Simulation summary

compound	symmetry	system	functional	remark	result	experimental value
Lu2O2Te	#164	at the lattice parameters of Lu2O2Se	HSE	-	computed minimum direct band gap 1.514 eV	-
Ni4HgSb	#12	-	PBEsol+DMFT	-	long-time d-shell moment in the paramagnet (maximum over sites) 0.125 μ_B; max. instantaneous d moment 0.954 μ_B; m*/m_band 1.556	-
CdTa3B8	#191	-	HSE	-	mean atomic volume 10.0 Å^3/atom	-
L12 TiCo3	#221	(110) biaxial strain, ε = -2.4%	MEAM (force field)	without LO-TO splitting	maximum zone-center phonon frequency (no LO-TO splitting) 310 1/cm	-
3R-MoS2	R3m	at 1 GPa	rev-vdW-DF2	without LO-TO splitting	maximum zone-center phonon frequency (no LO-TO splitting) 458 1/cm	MoS2 (P63/mmc) at ambient pressure: highest zone-centre phonon 470 cm⁻¹ (300 K, infrared reflectivity)
2H-SnS2	P-3m1	-	PET-OMAD-S+D3(BJ) (machine-learned potential)	-	E_form -0.60 eV per atom	formation enthalpy -167.4 kJ/mol (298 K)
CuAl3	#164	-	WC	-	mean density of states in a window of roughly ±0.2 eV centred on E_F 0.305 states/eV per atom; average v_F 10.85 10⁵ m/s	-
CdZn3S2Se2	#160	-	r²SCAN	doubtful	total (electronic + ionic) dielectric constant 9.4	-
Ta2Nb2CN	#156	-	PBEsol+DMFT	-	long-time d-shell moment in the paramagnet (maximum over sites) 0.087 μ_B; max. instantaneous d moment 1.690 μ_B; m*/m_band 1.052	-
cubic BAs	F-43m	-1.5% uniaxial strain along [001]	PBEsol+D3	-	lowest zone-centre optic mode frequency (negative when imaginary) 706.5 1/cm	-
YCuOSe	#129	-	SevenNet-l3i5 (machine-learned potential)	-	E_form -1.96 eV per atom	-
InCu	#194	at 10 GPa	HSE	without LO-TO splitting	maximum zone-center phonon frequency (no LO-TO splitting) 282 1/cm	-
Ti2AlRh	#123	-	AM05	-	E_form -0.56 eV per atom	-
AgCuCdSiSe4	I-4	-	r²SCAN	-	electron effective mass m* 0.10 m₀	-
GaAl3P3Sb	Pmm2	on the lattice of GaAl3P3As	DD-r²SCANH	-	computed bandgap 1.39 eV	-
Mg2Zn2S3Se	P3m1	+1% uniaxial strain along [11-20]	r²SCAN+D4	-	computed bandgap 2.41 eV	-
InGaSSe2	Cc	-	GGA-PBEsol	-	total (electronic + ionic) dielectric constant 8.7	-
In2S2Te	#109	-	r²SCAN+D3(BJ)	-	mean atomic volume 31.1 Å^3/atom	-
Ti	P6/mmm	-0.75% uniaxial strain along [0001]	TASK	-	mean density of states in a window of roughly ±0.2 eV centred on E_F 0.697 states/eV per atom; average v_F 2.299 10⁵ m/s	-
KNa2CuO2	#139	-	WC	-	mean atomic volume 16.3 Å^3/atom	-
Gd3GaO	#221	-	PBEsol+SOC	not the ground state	mean density of states in a window of roughly ±0.2 eV centred on E_F 1.109 states/eV per atom; largest on-site spin moment 6.771 μ_B; maximum absolute local orbital moment 0.086 μ_B	-
Ga3P2As	#156	(0001) biaxial strain, ε = -2.25%	WC	-	mean atomic volume 20.7 Å^3/atom	-
Y2GaSi2	#127	-	r²SCAN	-	lattice parameter a 6.963 Å; c-axis length 4.242 Å; ρ_calc 4.905 g/cm³; nearest-neighbor distance averaged over all atoms 2.654 Å	-
B2 MnPd	Pm-3m	-1% biaxial strain in the (110) plane	r²SCAN+rVV10	not the ground state	magnetic moment 2.28 Bohr magnetons per atom	-